First-principles data

Compound	Symmetry	System	Theory	Result	experimental value
BIn₅N₆	P31m, no. 157	-	PET-OMat-S (machine-learned potential)	V/N 13.8 Å3/atom	-
PbSc2Te4	-	sheet	DFT-r2SCAN	conduction band minimum below the vacuum level 4.58 eV	-
PtSb₂	P-3m1, no. 164	-	r2SCAN+rVV10	average DOS within approximately ±0.2 eV of the Fermi level 0.528 states/eV per atom; average Fermi velocity 9.674 10⁵ m/s	-
cubic KO₃Ta	-	-3% biaxial strain in the (001) plane	DFT-PBEsol	V/N 12.0 Å3/atom	unstrained KO3Ta (Pm-3m): volume = 12.69 Å³/atom (298 K, diffraction)